First-principles data

| Compound | Space group | System | Functional | Remark | Result | experiment |
|---|---|---|---|---|---|---|
| Sc2S3 | - | ultrathin sheet | TASK | - | electron affinity 4.64 eV | - |
| Hf2SnS6 | P-31m | sheet, 3 layers | optB88-vdW | - | ionization potential 6.99 eV | - |
| NbV5(10-10) surface | P-3m1 | 14.8-Å-thick slab | PBEsol | - | density of states within about 0.2 eV of the Fermi level 1.597 states/eV per atom | - |
| MgSnIn4Se8 | R3m | neutral Se vacancy (VSe) (next to 3 In and 1 Sn), 28-atom cell, μi = μi(pure element) | optPBE-vdW | doubtful: it includes the strain energy of another functional's geometry | formation energy 0.42 eV | - |
| RbCrCl3(1 1 0) surface | C2/c | 12.0-Å-thick slab | r²SCAN+rVV10 | not the ground state | electron affinity 2.78 eV | - |
| RbCu2I3 | Pnma | Cs substituting for Rb, 1 in 8 | HSE06 | doubtful: it includes the strain energy of another functional's geometry | substitution energy -0.16 eV | - |
| Mn2CoAl(1 1 0) surface | P4mm | 4.0-Å-thick slab | r2SCAN | doubtful | spin polarisation near the Fermi level -13.95 % | - |
| ordered Cd0.5Zn0.5O | I-42d | neutral interstitial O (O_i), 32-atom cell, μi = μi(pure element) | r²SCAN+D3(BJ)-ATM | - | formation energy 1.56 eV | - |
| MgAgInSe3 | Cm | - | HSE06 | - | lattice constant a 14.15 Å; lattice constant b 4.252 Å; lattice constant c 6.088 Å; density 4.856 g/cm³; mean distance to the nearest neighbour 2.576 Å; β of the conventional cell 115.3 ° | - |
| half-Heusler HfRhAs | F-43m | neutral Hf vacancy (VHf), 24-atom host supercell | HSE06 | - | calculated widest gap near the Fermi level 0.438 eV; calculated gap between filled and empty levels 0.000 eV | - |
| BaSrCdAs2(1 1 0) surface | Cmc21 | 8.7-Å-thick slab | r²SCAN+D4 | - | surface energy 0.92 J/m² | - |
| BaIrP | Cmce | - | OFR2 | - | density of states within about 0.4 eV of the Fermi level 0.471 states/eV per atom | - |
| ZrNCl | - | substitutional C on the N site (CN) in a sheet, substituted fraction x = 1/8 | HSE06 | - | calculated widest gap near the Fermi level 2.243 eV; calculated gap between filled and empty levels 0.000 eV | - |
| Li3TaO4 | C2/m | neutral Ta vacancy (VTa), 48-atom host supercell | HSE06 | - | calculated gap between filled and empty levels 0.000 eV; net spin moment of the cell 5 μB; largest spin moment on one atom 0.992 μB | - |
| Ta4Mo3Ir | Pmmm | - | PBEsol | - | volume 16.2 Å³ per atom | - |
| Ti3GaC(1 0 0) surface | P4/mbm | 8.7-Å-thick slab | HSE06 | doubtful: it includes the strain energy of another functional's geometry | surface energy 2.46 J/m² | - |
| Fe2Pd7(0 0 1) surface | Fmmm | 11.6-Å-thick slab | optPBE-vdW | - | work function 5.02 eV | - |
| ordered AgAlTe0.5Se1.5 | Fmm2 | - | HSE06 | - | bulk modulus 53 GPa | - |
| SrMgPd(1 0 0) surface | Pnma | 15.0-Å-thick slab | mBEEF | doubtful: it includes the strain energy of another functional's geometry | surface energy 0.80 J/m² | - |
| SrZnO2 | Pnma | (010) surface, 8.3 Å film | HSE06 | - | calculated band gap 2.95 eV | SrZnO2 (Pnma): band gap 3.95 eV (nanostructure, optical absorption edge) |
| V4InC2As | P-6m2 | - | PET-OMat-S (machine-learned potential) | - | shear modulus (Hill average) 106.3 GPa; Young's modulus (Hill average) 261.2 GPa; elastic constant C11 283.8 GPa; elastic constant C12 88.01 GPa; elastic constant C13 101.7 GPa; elastic constant C33 295.8 GPa | - |
| L12 AuCu3 | Pm-3m | Fe substituting for Cu, 1 in 24 | PBEsol | - | substitution energy 0.79 eV | - |
| ScIn2AlN4 | R3m | (11-20) surface, 7.9 Å film | vdW-DF3-opt2 | - | work function 4.58 eV | - |
| ZrTiSn(1 0 0) surface | I4/mmm | 4.0-Å-thick slab | PBEsol | doubtful | net magnetic moment 0.32 μB per atom | - |
| Ru2CoAl3(10-10) surface | P-3m1 | 10.8-Å-thick slab | HSE06 | - | density of states within about 0.2 eV of the Fermi level 0.332 states/eV per atom | - |
| half-Heusler TiIrAs | - | - | PBEsol | - | elastic constant C44 81.65 GPa; Poisson's ratio (Hill average) 0.341; longitudinal speed of sound in a polycrystal 5.163 km/s; transverse speed of sound in a polycrystal 2.536 km/s; elastic Debye temperature 330.4 K | - |
| MnFe4Co2Ni | I4/mmm | neutral Ni vacancy (VNi), 32-atom host supercell | PBEsol | - | density of states within about 0.4 eV of the Fermi level 1.051 states/eV per atom; spin polarisation near the Fermi level -12.19 %; net spin moment of the cell 65.85 μB; largest spin moment on one atom 2.668 μB | - |
| LaSeO3F(0 0 1) surface | P21/m | 6.7-Å-thick slab | HSE06 | - | electron affinity 0.89 eV | - |
| Na2S2O7 | P-1 | neutral O vacancy (site 2 of 7), 44-atom cell | TPSSh | - | calculated widest gap near the Fermi level 6.172 eV; calculated gap between filled and empty levels 6.172 eV | - |
| CoNiInSb(0 0 1) surface | P21 | 15.3-Å-thick slab | r2SCAN | - | work function 4.14 eV | - |
| Sc3Ru2Au(1 0 1) surface | P4/mmm | 12.3-Å-thick slab | r2SCAN | - | surface energy 2.11 J/m² | - |
| GaAl5P6 | P31m | substitutional Ge on the P site (GeP) (site 2 of 3), substituted fraction x = 1/18 | r²SCAN+D3(BJ)-ATM | - | substitution energy 2.78 eV | - |